Calculated properties

* Ga4In3N8Sc in P1: PET-MAD-S 1.6 (machine-learned potential) cell volume per atom 13 Å^3/atom
* GeHfO8SiZr in Pm: DFT-PBE cell volume per atom 11 Å^3/atom
* PbSeSnTe in P4/nmm: MACE-MPA-0 (machine-learned potential) cell volume per atom 31 Å^3/atom
* rutile O2V in P42/mnm: PET-OMat-S (machine-learned potential) (remark: doubtful: it relaxed to a cell whose proportions differ from the given one's by over 8%) cell volume per atom 10 Å^3/atom; vs lab value: volume = 9.77 Å³/atom (diffraction)
* Al4As2BSb3 in Cm: SevenNet-0 (machine-learned potential) cell volume per atom 25 Å^3/atom
* GaInO18P6 in P1: DFT-PBE cell volume per atom 13 Å^3/atom
* As5Au4P in Cm: DFT (r2SCAN) cell volume per atom 22 Å^3/atom
* alpha-cristobalite O2Si: Vashishta (force field) cell volume per atom 14 Å^3/atom; vs lab value: volume = 14.40 Å³/atom (338 K, diffraction)
* O2Ti in P6222: DFT (r2SCAN) cell volume per atom 20 Å^3/atom; vs lab value: O2Ti (P42/mnm): volume = 10.40 Å³/atom (diffraction)
* Zn in Cmcm: PET-MAD-S 1.6 (machine-learned potential) (remark: doubtful: it relaxed to a cell whose proportions differ from the given one's by over 8%) cell volume per atom 15 Å^3/atom; vs lab value: Zn (P63/mmc): volume = 15.21 Å³/atom (diffraction)
* K2TaNbO6 in P4/mmm: DFT-PBE cell volume per atom 13 Å^3/atom
* BiSbSeTe2 in R3m: PET-OMAD-S+D3(BJ) (machine-learned potential) cell volume per atom 29 Å^3/atom
* LuO3Y in P-3m1: PET-OMAD-S (machine-learned potential) cell volume per atom 13 Å^3/atom
* Ga2Al3Sb5 in C2: DFT-PBEsol cell volume per atom 29 Å^3/atom
* Ba2HfO6Zr in P4/mmm: SevenNet-0+D3(BJ) (machine-learned potential) cell volume per atom 15 Å^3/atom
* In4Sn in C2/m: DFT-PBE cell volume per atom 27 Å^3/atom
* Al3As3GaSb in R3m: DFT-PBE cell volume per atom 25 Å^3/atom
* Au4Pb2P3Sb in Cm: DFT-PBEsol cell volume per atom 23 Å^3/atom
* trigonal BaSi2: PET-OMat-S (machine-learned potential) cell volume per atom 26 Å^3/atom; vs lab value: volume = 25.20 Å³/atom (diffraction)
* orthorhombic N2SiZn: DFT-PBE cell volume per atom 11 Å^3/atom
* Li2CdSnGe2 in R3m: DFT-PBEsol cell volume per atom 21 Å^3/atom
* Y2VPO8 in I-4m2: LDA+U cell volume per atom 12 Å^3/atom
* Sc4InGa in P-6m2: MACE-MPA-0 (machine-learned potential) cell volume per atom 22 Å^3/atom
* O4PbSn3 in Pmm2: MACE-MPA-0+D3(BJ) (machine-learned potential) cell volume per atom 19 Å^3/atom
* L12 Ni3Pt in Pm-3m: SevenNet-0 (machine-learned potential) cell volume per atom 12 Å^3/atom
* Ba2ScTaS6 in R-3: DFT-PBE cell volume per atom 24 Å^3/atom
* MoS6Se2W3 in Cm: SevenNet-l3i5+D3(BJ) (machine-learned potential) cell volume per atom 18 Å^3/atom
* C2MoN4Ta4W in Cm: PET-MAD-S 1.6 (machine-learned potential) cell volume per atom 11 Å^3/atom
* tetragonal F6KSb in P42/mcm: DFT (LDA) cell volume per atom 15 Å^3/atom
* Ga4InN8Sc3 in P1: PET-MAD-S 1.6 (machine-learned potential) cell volume per atom 13 Å^3/atom
* HfZr in P-6m2: PET-OMat-S (machine-learned potential) cell volume per atom 23 Å^3/atom
* AlB3P4 in P-43m: CHGNet 0.3.0 (machine-learned potential) cell volume per atom 14 Å^3/atom